{"compound": "In₃YO₆", "space_group": "R3", "method": "DFT (PBE)", "calculated energy band gap [eV]": 2.00}
{"compound": "FeCo", "space_group": "Cmmm", "method": "PET-OMat-S (machine-learned potential)", "ΔE (vs. P2/c phase) [meV per atom]": -15.69}
{"compound": "TaBiCs₄Cl₁₂", "space_group": "R3̄m", "system": "(0001) in-plane biaxial strain of +1%", "method": "WC", "harmonic average of the effective mass of holes over crystal directions [mₑ]": 3.612}
{"compound": "InP", "method": "PW91", "volume per atom [Å^3/atom]": 26.3, "experiment": "volume = 25.41 Å³/atom (diffraction)"}
{"compound": "K₃Cs₃O₂Br₂", "space_group": "Fmmm", "method": "SevenNet-0+D3(BJ) (machine-learned potential)", "arithmetic mean of the Voigt and Reuss shear moduli [GPa]": 11.94, "modulus of elasticity (Hill average) [GPa]": 29.76}
{"compound": "GeSiN₂O", "space_group": "Cm", "method": "DFT (PBEsol)", "longest Ge bond length in the first coordination shell [Å]": 1.845}
{"compound": "SnZrSe₄", "system": "two-dimensional structure, uniaxial strain of -1.2% in the sheet plane, transverse to the shortest primitive vector", "method": "DFT (PBE)", "workfunction [eV]": 5.86}
{"compound": "In2B2N3Sb", "space_group": "Amm2", "method": "DFT (PBE)", "remark": "doubtful", "crystal density [g/cm³]": 3.877, "unit cell dimension b [Å]": 10.25, "c-axis length [Å]": 12.03}
{"compound": "Ti2Si3C5", "space_group": "P3m1", "system": "at 5 GPa", "method": "DFT (PBEsol)", "min. optical phonon freq. at Γ (imag. as negative) [cm⁻¹]": 82.07}
{"compound": "ReWO₆", "space_group": "I4/mmm", "method": "DFT (PBEsol)", "calculated energy band gap [eV]": 0.00}
{"compound": "ordered Hf₀.₅Ti₀.₅O₂", "space_group": "P4̄2₁m", "system": "(001) in-plane biaxial strain of +1.2%", "method": "SevenNet-0 (machine-learned potential)", "volume per atom [Å^3/atom]": 11.9}
{"compound": "HfZrNb2N4", "space_group": "Pmm2", "system": "-1% biaxial strain in the (001) plane", "method": "r2SCAN meta-GGA", "a-axis lattice constant [Å]": 3.032, "unit cell dimension b [Å]": 5.460, "c-axis length [Å]": 5.340, "crystal density [g/cm³]": 9.609, "average nearest-neighbour interatomic distance [Å]": 2.221, "shortest Nb nearest-neighbour distance [Å]": 2.222}
{"compound": "TiMgGeO₅", "space_group": "Amm2", "method": "SevenNet-l3i5 (machine-learned potential)", "formation energy from the elements [eV/atom]": -2.41}
{"compound": "ordered Si₀.₅Ge₀.₅", "space_group": "P6₃/mmc", "method": "DFT-LDA", "volume per atom [Å^3/atom]": 17.2}
{"compound": "Sn₂SrSi₂", "space_group": "P3̄m1", "method": "MACE-MPA-0 (machine-learned potential)", "min. optical phonon freq. at Γ (imag. as negative) [cm⁻¹]": 67.76}
{"compound": "TiSiC2", "space_group": "P3m1", "method": "PET-OMat-S (machine-learned potential)", "min. optical phonon freq. at Γ (imag. as negative) [cm⁻¹]": 192.0}
{"compound": "Ta₆CrAg₂O₁₈", "space_group": "C2/m", "method": "PBE+U", "formation energy from the elements [eV/atom]": -2.81}
{"compound": "GeSi₂O₆", "space_group": "C222", "method": "LAK", "calculated minimum direct band gap [eV]": 5.052}
{"compound": "CdTe", "space_group": "P6222", "method": "DFT (PBEsol)", "bulk modulus [GPa]": 47, "experiment": "CdTe (cubic, F-43m): bulk modulus = 42.4 GPa (298 K)"}
{"compound": "NbTaLi₂O₆", "space_group": "R3", "system": "(0001) in-plane biaxial strain of -1%", "method": "HSE06@PBE", "calculated minimum direct band gap [eV]": 5.502}
{"compound": "BaB₂SnO₆", "space_group": "R3̄", "method": "DFT (PBEsol)", "formation energy from the elements [eV/atom]": -2.46}
{"compound": "GaInHgSe₄", "space_group": "Aem2", "system": "under an applied pressure of 0.5 GPa", "method": "DFT (PBEsol)", "longest Se bond length in the first coordination shell [Å]": 2.678, "relative volume change [%]": -1.395}
{"compound": "SnInSc₆C₂", "space_group": "Fm3̄m", "method": "DFT (PBE)", "volume per atom [Å^3/atom]": 18.7}
{"compound": "ordered Zr₀.₂₅Ti₀.₇₅O₂", "space_group": "C222", "system": "biaxially strained by +3% in the (010) plane, cell otherwise fixed", "method": "HSE06 hybrid DFT", "calculated energy band gap [eV]": 3.48}